Simulation summary

SbPbPO6 in P312
functional: optB86b-vdW
hole mass (harmonic mean over directions): 0.690 m_e

TaWS4 in P-3m1, +2.4% biaxial strain in the (0001) plane, other dimensions held
functional: PBE
remark: doubtful
density of states within about 0.4 eV of the Fermi level: 0.325 states/eV per atom

YSc2N3 in P2/m
functional: PBEsol
volume: 12.2 Å³ per atom

LuMg3 in Pm-3m
functional: PW91
calculated band gap: 0.00 eV

Pd5CaSe in P4/mmm
functional: MACE-MPA-0 (machine-learned potential)
shear modulus (Hill average): 32.35 GPa
Young's modulus (Hill average): 87.18 GPa
elastic constant C11: 124.8 GPa
elastic constant C12: 81.96 GPa
elastic constant C13: 76.14 GPa
elastic constant C33: 138.2 GPa

MgZnO2 in R3m, uniaxially strained by +1.2% along [11-20]
functional: PBE
energy relative to the unstrained cell: 0.596 meV/atom
uniaxial stress, positive in tension: 1.391 GPa

MgZn2O3 in Imm2
functional: PBE
static dielectric constant: 8.5

face-centered cubic zirconium
functional: r2SCAN
volume: 23.4 Å³ per atom
experiment: Zr (Im-3m): volume = 23.72 Å³/atom (diffraction)

YAlGa2N4 in R3m, at the lattice parameters of YScGa2N4
functional: PBEsol
mean distance to the nearest neighbour: 2.192 Å
mean distance from the Al site to its 6 nearest neighbours: 2.160 Å

Mg5HgTe6 in P3m1
functional: PBE
volume: 34.9 Å³ per atom

Pb2Zr2N3I3 in Pmm2
functional: PBE
volume: 28.3 Å³ per atom

TaSi3C4 in Cm, (100) in-plane biaxial strain of +0.5%
functional: PBE
density of states within about 0.2 eV of the Fermi level: 0.211 states/eV per atom
energy relative to the unstrained cell: 0.279 meV/atom
mean in-plane stress, positive in tension: 1.614 GPa

Al3NP2 in C222, +2% uniaxial strain along [100]
functional: PBE0
remark: doubtful: the step to a band edge, which was taken from another method's bands, may not hold here
calculated band gap: 1.55 eV

Cd3MgZn2O6 in P31m
functional: WC
calculated band gap: 0.22 eV

1T-tin diselenide in P-3m1, uniaxially strained by +1.5% along [1-100]
functional: PBE+D3(BJ)
lattice constant a: 3.876 Å
lattice constant c: 5.955 Å
density: 5.983 g/cm³
mean distance to the nearest neighbour: 2.727 Å
shortest distance from Se to its first shell of neighbours: 2.727 Å
longest distance from Se to its first shell of neighbours: 2.746 Å
experiment: unstrained SnSe2 (P-3m1): a = 3.811, c = 6.137 Å (powder X-ray diffraction); unstrained SnSe2 (trigonal, P-3m1): density = 6.01 g/cm³

Ru2GeSi in P21
functional: WC
volume: 13.6 Å³ per atom

CaHfAg2Sn4 in P4/mmm
functional: PET-OMat-S (machine-learned potential)
remark: without LO-TO splitting
highest zone-center phonon: 193 cm⁻¹

Sn2PtS3Se3 in Cm, (001) in-plane biaxial strain of +0.8%
functional: HSE06@PBE
calculated band gap: 1.55 eV

La2CrVO6 in P4/mmm
functional: MACE-MPA-0 (machine-learned potential)
volume: 12.3 Å³ per atom

NaAgGeS3 in P21
functional: r2SCAN
hole mass (harmonic mean over directions): 1.269 m_e

Hf3V2N5 in R-3m, (0001) in-plane biaxial strain of +3%
functional: PBEsol
lattice constant a: 3.192 Å
lattice constant c: 35.94 Å
density: 11.11 g/cm³
mean distance to the nearest neighbour: 2.178 Å
shortest distance from N to its first shell of neighbours: 2.138 Å
longest distance from N to its first shell of neighbours: 2.282 Å

tetragonal PbTiO3 in P4mm
functional: PET-OMAD-S (machine-learned potential)
remark: doubtful: it relaxed to a cell whose proportions differ from the given one's by over 8%
volume: 12.6 Å³ per atom
experiment: volume = 12.67 Å³/atom (158 K, diffraction)

PbB2SnO6 in R-3
functional: MACE-MPA-0 (machine-learned potential)
remark: without LO-TO splitting
highest zone-center phonon: 1157 cm⁻¹

demicheleite-(Br) (BiSBr) in Pnma, +1% biaxial strain in the (010) plane
functional: PBE+D3(BJ)
lattice constant a: 8.236 Å
lattice constant b: 4.032 Å
lattice constant c: 9.806 Å
density: 6.546 g/cm³
mean distance to the nearest neighbour: 2.767 Å
shortest distance from Bi to its first shell of neighbours: 2.630 Å
experiment: BiSBr (Pnma): a = 8.155, b = 4.064, c = 9.86 Å (powder X-ray diffraction, on the paper's own axes); unstrained BiSBr (Pnma): density = 6.83 g/cm³ (298 K, X-ray)

lead(II) oxide, 2D sheet
functional: LDA
formation energy: -1.19 eV per atom

Pb3SSe2 in C2/m, (001) in-plane biaxial strain of +3.6%
functional: PBEsol
remark: doubtful: it relaxed to a cell whose proportions differ from the given one's by over 8%
energy relative to the unstrained cell: 16.28 meV/atom
mean in-plane stress, positive in tension: 2.530 GPa

RuPdZn2 in Pmm2, (010) in-plane biaxial strain of +0.5%
functional: LDA
volume: 13.4 Å³ per atom

ruthenium tetroxide in C2/c, uniaxially strained by -1.6% along [001]
functional: PET-OMAD-S+D3(BJ) (machine-learned potential)
volume: 14.8 Å³ per atom

aluminum nitride in P63/mmc
functional: revPBE+D3(BJ)
remark: doubtful: it includes the strain energy of another functional's geometry
energy relative to the wurtzite structure: 224.4 meV/atom

zinc-blende titanium nitride
functional: MEAM (force field)
volume: 9.0 Å³ per atom
experiment: TiN (Fm-3m): volume = 9.51 Å³/atom (diffraction)

PbAu2O4 in I41/a
functional: r2SCAN
calculated band gap: 0.66 eV

K2AgVS4 in Fddd
functional: PBE
volume: 27.5 Å³ per atom
experiment: volume = 26.18 Å³/atom (diffraction)